Simulation summary

Calculations on CoCu₃Al₄ intermetallic [P4/mmm] with MACE-MPA-0 (machine-learned potential) yield an enthalpy of formation of -0.30 eV per atom.
With EAM (force field), we obtain for PtNi₈ intermetallic [I4/mmm] a lowest Γ-point phonon frequency excluding acoustic modes (imaginary reported as negative) of 126.3 cm⁻¹.
With DFT (PBEsol), we obtain for VNi₂Sn intermetallic [P2₁/m] a cell volume per atom of 13.5 Å3/atom. In experiments on VNi2Sn (Fm-3m), the volume is 13.74 Å³/atom (diffraction).
With HSE06 hybrid DFT, we obtain for SrMgPd₂Hg intermetallic [I4̄m2] (cell parameters taken from SrMgPd₂Zn) an electronic DOS in a window of about ±0.2 eV centered on the Fermi energy of 0.272 states/eV per atom, an arithmetic mean of the Voigt and Reuss shear moduli of 19.81 GPa, a Hill-averaged Young's modulus of 55.21 GPa, a single-crystal elastic constant C11 of 102.0 GPa, a single-crystal elastic constant C12 of 63.27 GPa and a single-crystal elastic constant C13 of 85.95 GPa.
With HSE06+D3, we obtain for C17Fe5NiO16 [P-1] an a of 8.954 Å, a b lattice parameter of 9.475 Å, a cell parameter along the c axis of 15.36 Å, a density of 2.284 g/cc and a ⟨dNN⟩ of 1.260 Å. In experiments on it, a = 9.029, b = 9.567, c = 15.599 Å (single crystal, 296 K, single-crystal X-ray diffraction, on the paper's own axes).
With r2SCAN meta-GGA, we obtain for In₄NP₂As [P4̄m2] (ordered, space group Pmm2, 57% unlike pairs) (remark: doubtful: a label or description may not fit the structure that was computed) a total energy with respect to the Pmm2 configuration with 29% unlike-atom pairs of -4.062 meV/atom.
Calculations on iron tin silicide (Fe₄Sn₅Si₃) [C2] with MACE-MPA-0 (machine-learned potential) yield an enthalpy of formation of 0.08 eV per atom.
With HSEsol, we obtain for alpha-TeVO₄ (+1.5% equibiaxial strain in (100), other strain components zero) a magnetic moment of 0.17 μB per atom.
With vdW-DF-C09, we obtain for VS3 [Cmcm] (remark: not the ground state; doubtful: it includes the strain energy of another functional's geometry) an enthalpy of formation of -1.01 eV per atom.
Calculations on Ca₃Y intermetallic [Cmmm] with optB88-vdW yield an electronic DOS in a window of about ±0.2 eV centered on the Fermi energy of 1.935 states/eV per atom and an average Fermi velocity of 1.430 10⁵ m/s.
With HSE06 hybrid DFT, we obtain for MgTe [Fm-3m] (+0.5% uniaxial strain along [001]) a density of 4.839 g/cc, a ⟨dNN⟩ of 2.959 Å, a minimum first-shell coordination distance d_min of Te of 2.959 Å, a first-shell Te bond distance (max.) of 2.977 Å and an average transverse strain of -0.110 %. When unstrained MgTe (wurtzite, P63mc) is measured, the density is 3.86 g/cm³ (calculated density).
Calculations on calcium manganese bromide (Ca₂MnBr₆) [R3̄] with DD-RSH-CAM yield a largest local spin magnetic moment μ_spin of 4.681 μB.
Calculations on indium gallium selenide (In₅Ga₃Se₈) [P3m1] with rev-vdW-DF2 (remark: doubtful: the gap is so narrow that the bands may be inverted) yield a hole effective mass mh* harmonically averaged over directions of 0.113 m_e.
Calculations on magnesium platinum gallium germanide (Mg₃PtGa₃Ge₂) [P6̄2m] with PET-MAD-S 1.6 (machine-learned potential) yield an incompressibility of 71 GPa.
Calculations on Au₃TaS₃Te [R3m] with MACE-MPA-0 (machine-learned potential) yield a cell volume per atom of 27.2 Å3/atom.
With HSE06 hybrid DFT, we obtain for YAg₂In₂ intermetallic [I4/mmm] a cell volume per atom of 23.2 Å3/atom.
Calculations on gadolinium chromium germanide (GdCr₂Ge₂) [I4/mmm] with r2SCAN meta-GGA yield a cell volume per atom of 18.3 Å3/atom.
Calculations on Rh8Li3ZnGe4 [I4/mmm] with DFT (PBEsol) yield a cell volume per atom of 12.9 Å3/atom.
With r2SCAN meta-GGA, we obtain for Cu₄Ag₂PdIn₃Sn₂ [Pm] an a of 7.616 Å, a b lattice parameter of 4.362 Å, a cell parameter along the c axis of 14.28 Å, a density of 8.241 g/cc, a ⟨dNN⟩ of 2.591 Å and a β angle of the conventional unit cell of 100.3 degrees.
With r2SCAN meta-GGA, we obtain for CdGeS2 [P4/mmm] (on the lattice of MgGeS2) an incompressibility of 103 GPa.
With PET-OMat-S (machine-learned potential), we obtain for Mg₂Y₃Al intermetallic [P3̄m1] (cell parameters taken from Mg₂Y₃In) a single-crystal elastic constant C44 of 24.01 GPa, a Poisson's ratio (Voigt–Reuss–Hill average) of 0.226, a longitudinal acoustic velocity (polycrystalline average) of 4.729 km/s, a shear sound speed (polycrystalline) of 2.813 km/s and a Debye temperature derived from elastic moduli of 309.1 K.
With DFT (PBEsol), we obtain for palmierite-type K₂PbMo₂O₈ a cell volume per atom of 16.5 Å3/atom.
Calculations on Ba8Sn3GeP8 [P1] (-0.8% biaxial strain in the (001) plane) with r2SCAN meta-GGA yield a hole effective mass mh* harmonically averaged over directions of 0.641 m_e, an energy difference ΔE with respect to the unstrained lattice of 1.114 meV/atom and a mean in-plane stress σ∥ (positive = tensile) of -0.634 GPa.
With PET-MAD-S 1.6 (machine-learned potential), we obtain for ilmenite-type MgSnO₃ [R3̄] an incompressibility of 159 GPa.
With HSE06@PBE, we obtain for In₂Ga₂GeO₈ [C2/m] ((001) biaxial strain, ε = -1%) a calculated band-gap energy of 3.41 eV.
Calculations on CdMgSSe [R3m] with v2-sregTM yield a calculated band-gap energy of 1.49 eV.
Calculations on cobalt platinum nickel silicide (CoPtNi₂Si₄) [Amm2] (ordered, space group Amm2, 50% unlike pairs) with optB86b-vdW yield an electronic DOS in a window of about ±0.4 eV centered on the Fermi energy of 0.368 states/eV per atom.
With DFT (PBEsol), we obtain for Ti₅Ta intermetallic [P6̄2m] (uniaxial strain ∥ [0001]: -1.2%) a cell volume per atom of 16.8 Å3/atom.
With EAM (force field), we obtain for TiNiAgAl intermetallic [F4̄3m] (remark: without LO-TO splitting) a highest phonon wavenumber at q = 0 (without LO–TO splitting) of 249 cm⁻¹.
Calculations on WNbSeTe3 [P3m1] with r²SCAN+rVV10 yield an a of 3.541 Å, a cell parameter along the c axis of 27.81 Å, a density of 8.122 g/cc, a ⟨dNN⟩ of 2.718 Å, a minimum first-shell coordination distance d_min of W of 2.591 Å and a first-shell W bond distance (max.) of 2.726 Å.
Calculations on hafnium telluride (HfTe) [P6̄m2] with SCAN yield an electronic DOS in a window of about ±0.2 eV centered on the Fermi energy of 0.113 states/eV per atom.
Calculations on Pb₄SnS₄Te [I4mm] (uniaxial strain ∥ [100]: +1%) with PET-OMAD-S (machine-learned potential) yield a cell volume per atom of 27.7 Å3/atom.